According to GGA-PBEsol, the Vac_Ta^0 defect (next to 6 Si, 2 Ta and 4 W) in Ta2WTiSi4 [Pmm2, #25] (32-atom supercell) has a density of states within about 0.4 eV of the Fermi level of 0.541 states/eV per atom. At the GGA-PBEsol level, Zr substituting for Hf (next to 6 N) in Hf2NbCN2 [P3m1] (1 in 8) shows a density of states within about 0.4 eV of the Fermi level of 0.293 states/eV per atom. At the GGA-PBE level, the Vac_Al^0 defect (next to 8 Al and 4 Cu) in CuAl3 [P4/mmm, #123] (32-atom supercell) (remark: doubtful) shows a density of states within about 0.4 eV of the Fermi level of 0.373 states/eV per atom. According to PBE+D3(BJ), a neutral As-on-P antisite (site 3 of 4) in In3Ga2P4As [Cm] (30-atom cell, from the pure elements) (remark: doubtful: it includes the strain energy of another functional's geometry) has a formation energy of 0.2 eV. At the GGA-PBEsol level, the Ge_Mg^0 defect in magnesium germanium nitride [R3m, #160] (28-atom cell, chemical potentials of the pure elements) shows a formation energy of 2.1 eV. According to PW91, yttrium niobate [P2/c, #13] (remark: doubtful: it includes the strain energy of another functional's geometry) has a formation energy of -3.2 eV per atom. According to PBE+D3, copper monoselenide [F-43m, #216] (remark: doubtful: it includes the strain energy of another functional's geometry) has a formation energy of -0.1 eV per atom. In the lab, CuSe (α, P63/mmc) shows a formation enthalpy of -39.5 kJ/mol (298.15 K, direct synthesis calorimetry). At the GGA-PBE level, the O_i^0 defect in Mg2GeSiO6 [R3, #146] (40-atom cell, chemical potentials of the pure elements) shows a formation energy of 2.8 eV. According to r²SCAN, the C_N defect (site 5 of 8) in ordered Si1.5Ge1.5N4 [Pm, #6] (x_C = 12.5%) has a net spin moment of the cell of 1 μB and a largest spin moment on one atom of 0.244 μB. According to HSE, a neutral O interstitial in monoclinic HfO2 [P21/c] (24-atom cell) has a calculated widest gap near the Fermi level of 5.668 eV and a calculated gap between filled and empty levels of 5.668 eV. Experimentally, undoped HfO2 (monoclinic, P21/c) has a band gap of 5.8 eV. According to GGA-PBE, TiIrO4 (100) [I-4m2, #119] (film 7.7 angstroms in thickness) has a work function of 5.8 eV. At the r²SCAN level, a 2D form of Ge4SSe2Te shows an ionization potential of 4.6 eV. According to GGA-PBE, the B_C defect (site 2 of 5) in Hf2NbTi2C5 [R3m, #160] (x_B = 6.67%) has a density of states within about 0.4 eV of the Fermi level of 0.242 states/eV per atom. According to PET-OMAD-S (machine-learned potential), pyrite-type palladium diselenide has a volume of 19 Å³ per atom. When PdSe2 (Pbca) is measured, the volume is 21.20 Å³/atom (diffraction). At the r²SCAN level, TiMoN [C2/c, #15] shows a density of states within about 0.4 eV of the Fermi level of 0.544 states/eV per atom. At the r²SCAN level, the Vac_Au^0 defect in auricupride (AuCu3) (Cu-rich environment, 32 atoms per supercell) (remark: doubtful: it includes the strain energy of another functional's geometry) shows a formation energy of 1.3 eV. According to PET-OMat-S (machine-learned potential), the Vac_Au^0 defect in Pd3AuSn2 [P-3m1, #164] (36-atom cell, chemical potentials of the pure elements) has a formation energy of 0.4 eV. At the GGA-PBEsol level, a 2D form of ordered MoSe0.5Te1.5 [P21/m, #11] (2L) shows an electron affinity of 3.8 eV. At the GGA-PBEsol level, WFeCo2P2 (100) [Pmn21, #31] (film 7.2 angstroms in thickness) shows a mean distance to the nearest neighbour of 2.229 Å, a distance between the film's outermost nuclei of 5.677 Å and a shortest distance between two atoms of 2.154 Å. At the GGA-PBE level, the P_C defect in titanium monocarbide [P63/mmc, #194] (substituted fraction x = 1/16) (remark: doubtful) shows a substitution energy of 0.6 eV. According to GGA-PBE, LiSbSe2 [Cm, #8] has a formation energy of -0.6 eV per atom. At the GGA-PBEsol level, HfCoIrSi2 (110) [Cmme, #67] (film 4.8 angstroms in thickness) shows a calculated band gap of 0.0 eV. At the r²SCAN level, iron trigallide [P42/mnm, #136] shows a calculated smallest direct gap of 0.886 eV. At the GGA-PBEsol level, PtPdGeSi (100) [Pmn21, #31] (film 8.9 angstroms in thickness) shows a density of states within about 0.2 eV of the Fermi level of 0.418 states/eV per atom.